Calculated properties

r²SCAN predicts that HfTiO4 (space group Pmmm) (-0.75% uniaxial strain along [010]) has a mean atomic volume of 11.4 A^3/atom.
GGA-PBEsol gives ordered Sn0.25Si0.75 (space group Fmm2) (-0.75% equibiaxial strain in (010)) a unit-cell edge length a of 3.991 Å, a b of 9.679 Å, a cell parameter along the c axis of 10.08 Å, a D_calc of 3.461 g/cm^3, a ⟨dNN⟩ of 2.410 Å and a shortest Sn–X distance (X in the first shell) of 2.537 Å.
GGA-PBEsol predicts that TiNbCo4 (space group F-43m) ((111) in-plane biaxial strain of +3.6%, no out-of-plane cell relaxation) has a ⟨dNN⟩ of 2.486 Å, a shortest Nb–X distance (X in the first shell) of 2.760 Å and a longest Nb bond length in the first coordination shell of 2.943 Å.
PET-OMAD-S (machine-learned potential) gives Cd6SSe2Te3 (space group Cm) (-1.5% equibiaxial strain in (001)) a mean atomic volume of 30.1 A^3/atom.
PBE+D4 predicts that ordered In0.5Ga0.5N (space group P-4m2) has a lowest zone-centre optic mode frequency (negative when imaginary) of 144.0 cm⁻¹.
In experiments on HfSiO4 (I41/amd), the volume is 10.73 Å³/atom (diffraction). GGA-PBEsol gives scheelite-type HfSiO4 (space group I41/a) a mean atomic volume of 9.7 A^3/atom.
GGA-PBE gives AlTaO4 (aluminum tantalate) (space group C2/m) (+1.5% equibiaxial strain in (001)) a conduction-band effective mass of 1.38 m₀.
r²SCAN gives TiW4Ru5 (space group P4/mmm) (+0.8% equibiaxial strain in (001)) a DOS within ~0.2 eV of EF of 0.819 states/eV per atom, an energy relative to the unstrained structure of 2.373 meV atom⁻¹ and an avg. in-plane stress (+ = tension) of 3.468 GPa.
r2SCAN+rVV10 predicts that W2Ta2Se7Te (space group P3m1) (remark: doubtful: it includes the strain energy of another functional's geometry) has a ΔEf of -0.68 eV/atom.
PW91 predicts that HfGeO4 (hafnium germanate) (space group P-42_1m) (+2.4% equibiaxial strain in (001)) has an orientationally averaged effective hole mass (harmonic average) of 2.027 m₀.
PET-MAD-S 1.6 (machine-learned potential) gives ordered ZnS0.5Se0.5 (space group P3m1) a mean atomic volume of 21.2 A^3/atom.
GGA-PBEsol gives CdHgZn2S4 (space group P1) (P1 ordered phase, 58% dissimilar pairs) a conduction-band effective mass of 0.11 m₀.